Computed values

formula  space group  system  functional  remark  result  experiment
rock salt CdS  Fm-3m, #225  (001) in-plane biaxial strain of +2%  r2SCAN  -  volume 20.8 Å³/atom  unstrained CdS (F-43m): volume 24.81 Å³/atom (diffraction)
MgCu2SiTe3Se  Cm  -  PBEsol  -  volume 25.7 Å³/atom  -
NaLi2Fe3O6  C2/m, #12  -  r2SCAN  -  volume 9.7 Å³/atom  -
SiGe4  R3m  -  MS2  -  formation energy from the elements 0.02 eV per atom  -
CuBC4N4  P-43m, #215  (111) in-plane biaxial strain of +2.4%  PET-OMAD-S (machine-learned potential)  -  volume 15.7 Å³/atom  -
ScAlGe  P-62m  -  PBEsol  -  elastic constant C33 135.1 GPa; elastic constant C44 62.22 GPa; Voigt-Reuss-Hill Poisson ratio ν_VRH 0.258; vL (polycrystal) 5.959 km/s; polycrystalline shear wave velocity 3.403 km/s; ΘD (elastic) 433.6 K  -
hcp Co  P6_3/mmc, #194  strained +4.5% in shear between [1-100] and [0001]  HSE06  doubtful: it relaxed to a cell whose proportions differ from the given one's by over 8%  D(E) averaged from about 0.2 eV below to about 0.2 eV above EF 0.472 states/eV per atom; spin polarisation in the vicinity of the Fermi level -54.58 %; largest on-site spin moment 2.032 μB; total energy per atom referenced to zero strain -57.01 meV per atom; shear component of the stress tensor -1.927 GPa  unstrained Co (P63/mmc): ordered moment 1.72 μB (for Co, 0 K, neutron diffraction)
K4NiSb2S8  P-1  on the lattice of K4NiP2S8  r2SCAN  -  softest optical mode frequency at q = 0 (negative if unstable) 41.33 cm^-1  -
SrHfF6  Fm-3m, #225  starting from the Fm-3m structure  PBEsol  -  softest optical mode frequency at q = 0 (negative if unstable) 29.55 cm^-1; ε∞ (isotropic average) 1.901; mean long-wavelength refractive index 1.379; signed birefringence (nε − nω) 0.000  -
SnS2  R-3m, #166  -  rVV10  -  volume 24.0 Å³/atom  -
NiGa2Se4  P-42m, #111  -  HSE06  doubtful: the run may have ended in a false, metastable or unconverged electronic or spin state  softest optical mode frequency at q = 0 (negative if unstable) -488.8 cm^-1  -
Ca4La2AlInO2  I4/mmm  -  PBEsol  -  volume 23.2 Å³/atom  -
Y2Se2Te  P-3m1, #164  -  HSE06  -  calculated bandgap energy 1.99 eV  -
bismuthinite (Bi2S3)  -  -  r2SCAN+D3(BJ)  -  cell parameter a 11.36 Å; cell parameter along the b axis 3.982 Å; cell parameter along the c axis 11.07 Å; density 6.820 g/cc; avg. NN distance rNN 2.653 Å; minimum distance from S to its nearest neighbors 2.607 Å  a = 11.345, b = 3.994, c = 11.193 Å (diffraction, on the paper's own axes), density 6.7 g/cm³
Na2Se5  C2/m, #12  -  HSE06  -  effective mass of electrons 0.28 m_0  -
ordered ZnSn0.5Si0.5O3  R3, #146  biaxially strained by +3.6% in the (11-20) plane, cell otherwise fixed  PBEsol  -  static εr 24.1  -
ZnInAlSe4  I-4, #82  -  MS1  -  effective mass of electrons 0.18 m_0  -
Pb3SnS2Se2  R-3m, #166  -  HSE06  -  density 7.285 g/cc; avg. NN distance rNN 3.000 Å; cell parameter a 4.264 Å; cell parameter along the c axis 41.79 Å; average nearest-neighbor distance at the 6-coordinate Sn site 2.939 Å  -
YLuAl6  P-6m2, #187  -  HISS+SOC  -  calculated bandgap energy 0.00 eV  -
K2SBr6  Fm-3m  -  B3PW91  -  calculated lowest direct bandgap 3.057 eV  -
ordered Mg0.8Zn0.2Te  R3m, #160  -  r2SCAN  -  softest optical mode frequency at q = 0 (negative if unstable) 25.88 cm^-1  -
Na5CuO4  C2/m, #12  -  r2SCAN-L  -  calculated bandgap energy 0.87 eV  -
B2 NiMn  -  -  HSE06  without LO-TO splitting  highest-frequency Γ mode without LO–TO splitting 256 cm^-1  -
Ca4Ni  Pm-3m  -  PBEsol  -  B0 26 GPa  -
MgO2  Pa-3, #205  -  r2SCAN  without LO-TO splitting  highest-frequency Γ mode without LO–TO splitting 910 cm^-1  -
SrLiO2  P4/mmm, #123  -  PBEsol  -  softest optical mode frequency at q = 0 (negative if unstable) 202.4 cm^-1  -
Hf3GeO8  Pmmm, #47  -  r2SCAN  -  density 8.611 g/cc; avg. NN distance rNN 2.011 Å; cell parameter a 3.143 Å; cell parameter along the b axis 6.680 Å; cell parameter along the c axis 6.761 Å; average nearest-neighbor distance at the 6-coordinate Hf site 2.071 Å  -
InSbS2Se  P2_1/m, #11  -  rVV10  -  formation energy from the elements -0.38 eV per atom  -
half-Heusler HfPtGe  F-43m  at 15 GPa  HSE06  -  calculated lowest direct bandgap 2.869 eV  -
SrMgCu2Hg2  P-3m1, #164  -  PBEsol  -  volume 21.1 Å³/atom  -
Tl2AgRhH6  P-3m1, #164  -  OFR2  -  effective mass of electrons 0.50 m_0  -
VWGe4  C2/m  -  HSE06  -  softest optical mode frequency at q = 0 (negative if unstable) 144.0 cm^-1  -